Task: estimate the DD-r2SCANH result for LiO2Cl (No. 15).
Answer: theoretical E_g^dir 6.053 eV

Task: estimate the HSE06 result for ordered BeS0.8Te0.2 (No. 119).
Answer: theoretical E_g^dir 2.630 eV and hole effective mass m_h* harmonically averaged over directions 0.431 mₑ

Q: What does rev-vdW-DF2 give for AlBN2 (No. 8) (biaxially strained by +1% in the (100) plane)?
A: The theoretical E_g^dir is 3.329 eV.

Task: estimate the r2SCAN result for K2GaF5 (No. 123) (in the unit cell of K2AlF5).
Answer: theoretical E_g^dir 7.009 eV

Q: What does RS-DDH give for SnHfSi2O8 (No. 35)?
A: The theoretical E_g^dir is 5.399 eV.

Q: What does DD-PBE0 give for InTaO4 (No. 12)?
A: The theoretical E_g^dir is 6.524 eV.

Q: What does HSE06 give for ZnCd2HgSe4 (No. 25)?
A: The theoretical E_g^dir is 1.157 eV.

Q: What does HSE06+D3(BJ) give for ordered InSe0.75S0.25 (No. 160) (under biaxial strain of +2% in the (0001) plane, other dimensions fixed)?
A: The theoretical E_g^dir is 0.943 eV, the E_strain is 6.890 meV per atom and the mean in-plane normal stress in the tension-positive convention is 1.924 GPa.

Q: What does HLE17 give for Ga3NP2 (No. 44) (in the unit cell of Al3NP2)?
A: The theoretical E_g^dir is 0.878 eV.

Q: What does evGW0@r2SCAN give for NaHO (No. 36)?
A: The theoretical E_g^dir is 7.394 eV.

Task: estimate the PBEsol result for Rb2S (No. 225) (in the unit cell of K2S).
Answer: theoretical E_g^dir 2.957 eV

Q: What does HSE06 give for CaO (No. 194)?
A: The theoretical E_g^dir is 5.113 eV.
In experiments on CaO (Fm-3m), the smallest direct gap is 7.08 eV (assigned to Γ though others put the least direct gap at X, at an unstated temperature).

Q: What does r2SCAN+D3(BJ) give for CsRb2TaTe4 (No. 121)?
A: The theoretical E_g^dir is 1.614 eV.

Task: estimate the r2SCAN+D4+SOC result for Sr2Ca2SbBiO (No. 107) (+1% uniaxial deformation along [001]).
Answer: theoretical E_g^dir 0.827 eV

Task: estimate the HSE06 result for Cs3LiMoWO8 (No. 156).
Answer: theoretical E_g^dir 5.975 eV

Q: What does SCAN give for ordered Ga0.25Al0.75As (No. 8)?
A: The theoretical E_g^dir is 1.343 eV.
As measured, Ga0.25Al0.75As (alloy, F-43m) has a smallest direct gap of 2.42 eV (300 K, Schottky barrier photoresponse).

Q: What does HSE06+D3(BJ) give for GaBP2 (No. 160)?
A: The theoretical E_g^dir is 2.128 eV.

Q: What does DD-RSH-CAM give for rhombohedral BiAlO3 (No. 161)?
A: The theoretical E_g^dir is 4.707 eV.

Q: What does DD-r2SCANH give for MgF2 (No. 205) (at 2 GPa)?
A: The theoretical E_g^dir is 13.41 eV.
Measurements on MgF2 (P42/mnm) at ambient pressure find a band gap of 12.4 eV (reflectance).

Task: estimate the optB88-vdW result for InAl2N3 (No. 164).
Answer: theoretical E_g^dir 2.774 eV

Task: estimate the HSE06 result for Na2TlNbO4 (No. 121).
Answer: theoretical E_g^dir 4.733 eV

Task: estimate the HSE06 result for Al5P2As2Sb (No. 44) (at 4 GPa).
Answer: theoretical E_g^dir 1.580 eV

Q: What does HSE06 give for CsRbLi2Hg2S4 (Cmm2)?
A: The theoretical E_g^dir is 3.733 eV.

Task: estimate the HSE06 result for Pb2BiSbSe5 (No. 8).
Answer: theoretical E_g^dir 1.011 eV

Q: What does DD-RSH-CAM give for PbZrO3 (P21/m) (at 12 GPa)?
A: The theoretical E_g^dir is 4.444 eV.

Q: What does r2SCAN give for YAuSe2 (No. 166)?
A: The theoretical E_g^dir is 2.591 eV.

Task: estimate the QSGW result for In2GaP3 (P3m1).
Answer: theoretical E_g^dir 1.712 eV

Q: What does MS1 give for InGa2P3 (No. 36) (biaxially strained by +1.2% in the (100) plane)?
A: The theoretical E_g^dir is 1.494 eV.

Task: estimate the HSE06+D3 result for InGaSeTe (No. 156) (biaxially strained by -0.5% in the (0001) plane).
Answer: theoretical E_g^dir 0.953 eV, E_strain 0.548 meV per atom and mean in-plane normal stress in the tension-positive convention -0.363 GPa

Q: What does HSEsol give for rutile SnO2 (under +1.5% shear between [001] and [110])?
A: The theoretical E_g^dir is 2.673 eV.
In experiments on unstrained SnO2 (rutile, P42/mnm), the band gap is 3.7 eV.

Task: estimate the LDA result for ordered In0.5Al0.5Te (No. 8).
Answer: theoretical E_g^dir 0.344 eV

Q: What does MS1 give for wurtzite SiGe (P63mc)?
A: The theoretical E_g^dir is 1.073 eV.